BaYZn4 [P6/mmm] was studied in r²SCAN, where its Zn-site V_zz equals 6.01 ×10²¹ V/m², its asymmetry parameter of the electric field gradient at Zn equals 0.00, its Zn quadrupolar coupling magnitude equals 17.7 MHz and its highest Zn NQR frequency equals 5.32 MHz.
HfZr2Sn2 [#127] was studied in r²SCAN, where its Hf-site V_zz equals -1.73 ×10²¹ V/m², its asymmetry parameter of the electric field gradient at Hf equals 0.00, its Hf quadrupolar coupling magnitude equals 141 MHz, its highest Hf NQR frequency equals 30.3 MHz, its Zr-site V_zz equals 0.96 ×10²¹ V/m² and its asymmetry parameter of the electric field gradient at Zr equals 0.15.
Within r²SCAN, benitoite-type KMgP3O9 is found to have a K-site V_zz of 2.58 ×10²¹ V/m², an asymmetry parameter of the electric field gradient at K of 0.00, a K quadrupolar coupling magnitude of 3.77 MHz, a highest K NQR frequency of 1.88 MHz, a Mg-site V_zz of -0.194 ×10²¹ V/m² and an asymmetry parameter of the electric field gradient at Mg of 0.00.
Pd2ZrSe3 [P21/m] was studied in r2SCAN+rVV10, where its Zr-site V_zz equals 2.47 ×10²¹ V/m², its asymmetry parameter of the electric field gradient at Zr equals 0.30, its Zr quadrupolar coupling magnitude equals 10.5 MHz and its highest Zr NQR frequency equals 3.10 MHz.
Within r2SCAN+U, ZnCr2(SeO3)4 [#7] is found to have a Zn-site V_zz of 4.09 ×10²¹ V/m², an asymmetry parameter of the electric field gradient at Zn of 0.47, a Zn quadrupolar coupling magnitude of 12.1 MHz and a highest Zn NQR frequency of 3.48 MHz.
LaZn3Ga2 [#12] was studied in r²SCAN, where its La-site V_zz equals 2.15 ×10²¹ V/m², its asymmetry parameter of the electric field gradient at La equals 0.22, its La quadrupolar coupling magnitude equals 10.7 MHz and its highest La NQR frequency equals 2.29 MHz.
K2PO4 [#14] was studied in r²SCAN, where its P-site V_zz equals 7.54 ×10²¹ V/m² and its asymmetry parameter of the electric field gradient at P equals 0.08.
Within r²SCAN, Sc2Mg2Ni [#139] is found to have a Sc-site V_zz of 0.89 ×10²¹ V/m², an asymmetry parameter of the electric field gradient at Sc of 0.00, a Sc quadrupolar coupling magnitude of 4.74 MHz, a highest Sc NQR frequency of 1.02 MHz, a Mg-site V_zz of 0.01 ×10²¹ V/m² and a Ni-site V_zz of 0.55 ×10²¹ V/m².
KLaHgBr6 [#163] was studied in r2SCAN+rVV10, where its K-site V_zz equals 0.018 ×10²¹ V/m², its asymmetry parameter of the electric field gradient at K equals 0.00, its K quadrupolar coupling magnitude equals 0.026 MHz, its highest K NQR frequency equals 0.013 MHz, its La-site V_zz equals 0.75 ×10²¹ V/m² and its asymmetry parameter of the electric field gradient at La equals 0.00.
Within r²SCAN, La2Ni3Cu [#69] is found to have a Cu-site V_zz of 5.93 ×10²¹ V/m², an asymmetry parameter of the electric field gradient at Cu of 0.04, a Cu quadrupolar coupling magnitude of 31.5 MHz and a highest Cu NQR frequency of 15.8 MHz.
Within r2SCAN+rVV10, Cs2Ca2NpS6 [#12] is found to have a Cs-site V_zz of -12.7 ×10²¹ V/m², an asymmetry parameter of the electric field gradient at Cs of 0.22, a Cs quadrupolar coupling magnitude of 1.05 MHz, a highest Cs NQR frequency of 0.225 MHz, a Ca-site V_zz of 1.07 ×10²¹ V/m² and an asymmetry parameter of the electric field gradient at Ca of 0.12.
Within r²SCAN, Rb3Na2IrO6 [C2/m] is found to have a Na-site V_zz of 1.24 ×10²¹ V/m², an asymmetry parameter of the electric field gradient at Na of 0.39, a Na quadrupolar coupling magnitude of 3.12 MHz and a highest Na NQR frequency of 1.60 MHz.
Within r²SCAN, FeRh2B [#62] is found to have a Fe-site V_zz of -1.31 ×10²¹ V/m², an asymmetry parameter of the electric field gradient at Fe of 0.12, a Rh-site V_zz of -2.25 ×10²¹ V/m², an asymmetry parameter of the electric field gradient at Rh of 0.80, a B-site V_zz of 0.21 ×10²¹ V/m² and an asymmetry parameter of the electric field gradient at B of 0.91.
Within r²SCAN, Gd3Ag3GeSi2 [#189] is found to have a Ge-site V_zz of 5.45 ×10²¹ V/m², an asymmetry parameter of the electric field gradient at Ge of 0.05, a Ge quadrupolar coupling magnitude of 25.8 MHz, a highest Ge NQR frequency of 4.30 MHz, a Si-site V_zz of -2.83 ×10²¹ V/m² and an asymmetry parameter of the electric field gradient at Si of 0.02.
LaNiSb2 [#129] was studied in r²SCAN, where its La-site V_zz equals -2.51 ×10²¹ V/m², its asymmetry parameter of the electric field gradient at La equals 0.00, its La quadrupolar coupling magnitude equals 12.5 MHz, its highest La NQR frequency equals 2.68 MHz, its Ni-site V_zz equals 0.70 ×10²¹ V/m² and its asymmetry parameter of the electric field gradient at Ni equals 0.00.
Within r2SCAN+rVV10, C4H8B8N2 [C2/c] is found to have a N-site V_zz of -8.41 ×10²¹ V/m², an asymmetry parameter of the electric field gradient at N of 0.03, a N quadrupolar coupling magnitude of 4.16 MHz and a highest N NQR frequency of 3.15 MHz.
In experiments on BaCrO4 (Pnma), the field gradient asymmetry is 0.16 (for Cr, at room temperature, by nuclear magnetic resonance, on a powder). Within r²SCAN, BaCrO4 (barium chromate(VI)) [#62] is found to have a Ba-site V_zz of 8.79 ×10²¹ V/m², an asymmetry parameter of the electric field gradient at Ba of 0.47, a Ba quadrupolar coupling magnitude of 50.2 MHz, a highest Ba NQR frequency of 26.0 MHz, a Cr-site V_zz of -1.53 ×10²¹ V/m² and an asymmetry parameter of the electric field gradient at Cr of 0.21.
Within r²SCAN, GdBi2O4I [#123] is found to have an I-site V_zz of 12.2 ×10²¹ V/m², an asymmetry parameter of the electric field gradient at I of 0.00, an I quadrupolar coupling magnitude of 203 MHz and a highest I NQR frequency of 60.9 MHz.
Mg2CoIr5B2 [#127] was studied in r²SCAN, where its Mg-site V_zz equals -0.44 ×10²¹ V/m², its asymmetry parameter of the electric field gradient at Mg equals 0.49, its Mg quadrupolar coupling magnitude equals 2.10 MHz, its highest Mg NQR frequency equals 0.604 MHz, its Co-site V_zz equals 1.28 ×10²¹ V/m² and its asymmetry parameter of the electric field gradient at Co equals 0.00.
Within r²SCAN, BaSnSi3O9 [P-6c2] is found to have a Ba-site V_zz of 15.7 ×10²¹ V/m², an asymmetry parameter of the electric field gradient at Ba of 0.00, a Ba quadrupolar coupling magnitude of 89.5 MHz, a highest Ba NQR frequency of 44.8 MHz, a Sn-site V_zz of -0.79 ×10²¹ V/m² and an asymmetry parameter of the electric field gradient at Sn of 0.00.
Within r2SCAN+U, YCoO3 [Pnma] is found to have an Y-site V_zz of -6.58 ×10²¹ V/m², an asymmetry parameter of the electric field gradient at Y of 0.12, a Co-site V_zz of -1.46 ×10²¹ V/m², an asymmetry parameter of the electric field gradient at Co of 0.90, a Co quadrupolar coupling magnitude of 14.9 MHz and a highest Co NQR frequency of 2.91 MHz.
Rh2NbIn [#139] was studied in r²SCAN, where its Rh-site V_zz equals -3.46 ×10²¹ V/m², its asymmetry parameter of the electric field gradient at Rh equals 0.00, its Nb-site V_zz equals -0.10 ×10²¹ V/m², its asymmetry parameter of the electric field gradient at Nb equals 0.00, its Nb quadrupolar coupling magnitude equals 0.789 MHz and its highest Nb NQR frequency equals 0.132 MHz.
Within r²SCAN, Sr2ScNpS6 [P21/c] is found to have a Sr-site V_zz of -2.98 ×10²¹ V/m², an asymmetry parameter of the electric field gradient at Sr of 0.18, a Sr quadrupolar coupling magnitude of 22.0 MHz, a highest Sr NQR frequency of 3.65 MHz, a Sc-site V_zz of 1.17 ×10²¹ V/m² and an asymmetry parameter of the electric field gradient at Sc of 0.46.
Rb2Na2SiO4 [#61] was studied in r²SCAN, where its Si-site V_zz equals -0.45 ×10²¹ V/m² and its asymmetry parameter of the electric field gradient at Si equals 0.95.